Simulation summary

crystal	space group	system	method	remark	theoretical E_gap [eV]	experiment
chalcopyrite-type zinc germanium diphosphide	-	-0.5% biaxial strain parallel to (110)	hybrid DFT (HSE06)	-	1.9	unstrained ZnGeP2 (I-42d): band gap 2.2 eV
coesite (SiO2)	C2/c	+2.4% biaxial strain in the (100) plane, other dimensions held	r2SCAN+D3(BJ)	-	6.2	unstrained SiO2 (quartz, P3121): band gap 9.0 eV (approximate)
Mg5SSe4	I4/mmm	-	GW (G0W0 from r2SCAN)	-	3.4	-
Hf2InS	R3m	on the lattice of Ti2InS	hybrid DFT (HSE06)	-	0.0	-
hcp metallic silver	-	-	r2SCAN+SOC	-	0.0	Ag (Fm-3m): band gap 0 eV (a metal, no gap)
GaBAs2	R3m	-0.5% biaxial strain parallel to (10-10)	SOGGA11-X	-	2.7	-
cadmium silicon diphosphide	Pna2_1	-	AM05	-	1.6	CdSiP2 (chalcopyrite, I-42d): band gap 2.2 eV (0 K)
CaAg2Ga3	P6/mmm	-	hybrid DFT (HSE06)	-	0.0	-
ordered Cd0.625Hg0.125Zn0.25Te	P3m1	-	DFT (r2SCAN)	-	0.8	-
AgCuGa4	P4/mmm	-	DFT (r2SCAN)	-	0.0	-
K2FeGeTe4	I-42m	uniaxial ε_[001] = +1%, ε_⊥ = 0	M06-SX	doubtful: the cell isn't fully relaxed	1.2	-
CsLiMgO2	C2/m	-	hybrid DFT (HSE06)	-	5.1	-
ordered Cd0.25Zn0.75O	P-4m2	-	r2SCAN0	-	2.8	Cd0.25Zn0.75O (alloy, P63mc): band gap 2.46 eV (film, near-band-edge luminescence)
InSeO3F	P2_1/m	-	hybrid DFT (HSE06)	-	4.4	-
YTi2Rh3	P4/mmm	on the lattice of YHf2Rh3	hybrid DFT (HSE06)	-	0.0	-
rock-salt magnesium selenide	Fm-3m	ε_[111] = -4.5%, uniaxial	DD-r2SCANH	-	3.0	unstrained MgSe (zincblende, F-43m): band gap 4.0 eV
Li2MgZnAs2	P-4m2	1 + 1 superlattice	evGW@r2SCAN	-	1.9	-
AgAlS2	Pna21	-	TASK	-	3.8	AgAlS2 (I-42d): band gap 3.13 eV (single crystal, room-temperature gap)
SbSeCl	C2/m	-	evGW0@PBEsol	-	1.6	-
InGaPAs	Pmm2	-3.6% uniaxial strain along [001]	DFT (r2SCAN)	-	0.8	-
La4Ti3O12	R-3	under biaxial strain of +2.4% in the (11-20) plane, other dimensions fixed	AM05+U	-	3.3	La4Ti3O12 (R-3): optical gap 3.9 eV (at an unstated temperature, from a diffuse-reflectance Tauc plot, on a powder)
Pb3CdSe2Te2	R3m	at the lattice parameters of Hg3CdSe2Te2	DFT-PBEsol	-	0.0	-
tin(IV) oxide	P3_221	-	DD-r2SCANH	-	4.8	SnO2 (P42/mnm): band gap 3.64 eV
fluorite-type CoSi2	Fm-3m	+3% biaxial strain in the (110) plane, other dimensions held	hybrid DFT (HSE06)	-	0.0	-